DFT results

formula & symmetry & case & experiment & theory & remark & result \\
\hline
CoNiCuSn$_2$ & P3m1 & - & - & PET-OMat-S (machine-learned potential) & - & C$_{44}$ 45.73 GPa; isotropic Poisson ratio (VRH) 0.323; v$_L$ (polycrystal) 4.637 km/s; speed of sound (shear waves, polycrystal) 2.369 km/s; elastic-constant Debye temperature T$_D$ 313.3 K \\
Cd$_5$HgSe$_6$ & P31m & - & - & PET-OMat-S (machine-learned potential) & - & V/N 30 Å^3/atom \\
Si$_2$GeS$_6$ & Fdd2 & - & - & r2SCAN & - & mean electronic dielectric constant ε$_∞$ 4.165; static refractive index n(0) averaged over directions 2.041 \\
LiLuS$_2$ & P$\bar{3}$m1 & - & - & SCAN0 & - & calculated E$_g$^dir 4.732 eV \\
RuCuGa$_2$ & Fm$\bar{3}$m & - & - & LDA & - & B$_0$ 189 GPa \\
ZnInAlO$_4$ & Imma & - & - & r2SCAN & - & crystal density 5.816 g/cm^3; mean distance to the closest neighbouring atom 1.970 Å; a-axis length 5.903 Å; unit-cell edge length b 6.120 Å; lattice parameter c 8.571 Å; avg. NN distance at the Zn site (4 neighbors) 2.012 Å \\
BaAuIn$_3$ & I4mm & +2% isotropic strain within the (110) plane & - & r2SCAN & - & calculated band gap 0.0 eV \\
Cu$_2$SiS$_3$ & Cmc2$_1$ & ε_[100] = -1%, uniaxial & - & r2SCAN & - & V/N 17 Å^3/atom \\
ordered Sn$_{0.1}$Si$_{0.9}$ & Imm2 & - & - & PET-OMAD-S (machine-learned potential) & - & shear modulus (VRH average) 43.10 GPa; VRH Young's modulus 109.7 GPa; isotropic Poisson ratio (VRH) 0.273; theoretical Vickers hardness (H$_v$, empirical model) 6.508 GPa; v$_L$ (polycrystal) 6.887 km/s; speed of sound (shear waves, polycrystal) 3.849 km/s \\
Rb3AuC4N4 & R3c & - & - & optB86b-vdW & doubtful: it includes the strain energy of another functional's geometry & E$_{form}$ -0.2 eV per atom \\
Ca$_3$La$_3$As$_2$PS$_3$ & Cm & - & - & HISS & doubtful & effective mass of electrons 0.33 m_e \\
PbZnSb2 & I-42d & - & - & r2SCAN & - & density of states within about 0.4 eV of the Fermi energy 0.142 states/eV per atom; maximum zone-centre vibrational frequency of the computational cell 195.7 1/cm \\
TiPtPd$_2$ & P4/mmm & - & - & MACE-MPA-0 (machine-learned potential) & - & B$_0$ 207 GPa \\
Ni3Sn & P63/mmc & -1.2% uniaxial strain along [1-100] & unstrained Ni3Sn (P63/mmc): volume 12.89 Å³/atom (diffraction) & MACE-MPA-0 (machine-learned potential) & - & V/N 13 Å^3/atom \\
TiMnTe4 & P-3m1 & at 1.5 GPa & - & LDA & - & density of states within about 0.2 eV of the Fermi energy 0.650 states/eV per atom; spin polarisation near the Fermi level -28.86 %; largest atomic spin magnetic moment 2.766 μ_B \\
Ga5P2As2Sb & Imm2 & - & - & mTASK & doubtful & effective mass of electrons 0.10 m_e \\
Ga$_2$InAs$_3$ & P3m1 & - & - & PBEsol & without LO-TO splitting & maximum zone-center phonon frequency (no LO-TO splitting) 254 1/cm \\
GaAlNP & P3m1 & ε_[0001] = +3%, uniaxial & - & HSE06 & - & V/N 16 Å^3/atom \\
B4AsP3 & Cm & - & - & HSE06 & - & E$_{form}$ -0.4 eV per atom \\
Zr$_3$S$_2$Se$_4$ & R3 & P = 1 GPa & - & HSE06+D3 & - & minimum optical phonon frequency ω$_{min}$ at the Γ point (imaginary modes negative) 67.59 1/cm \\
Ar & Pm$\bar{3}$n & P = 1.5 GPa & Ar (solid, Fm-3m) at ambient pressure: band gap 14.16 eV & HSE06+D3 & - & calculated band gap 10.2 eV \\
NaAgF$_2$ & P2$_1$/m & - & - & r2SCAN & doubtful & harmonic average of the effective mass of holes over crystal directions 2.787 m_e \\
ZrRh$_2$Zn & Fm$\bar{3}$m & - & - & rev-vdW-DF2 & - & V/N 15 Å^3/atom \\
ZnTe & F-43m & - & thermal conductivity 0.18 W/(cm K) (300 K, lattice part) & PET-OMat-S (machine-learned potential) & - & Tr(κ$_L$)/3 at 300 K 13.39 W/mK; orientation-averaged phonon thermal conductivity at 300 K for isotopically pure material 13.78 W/mK \\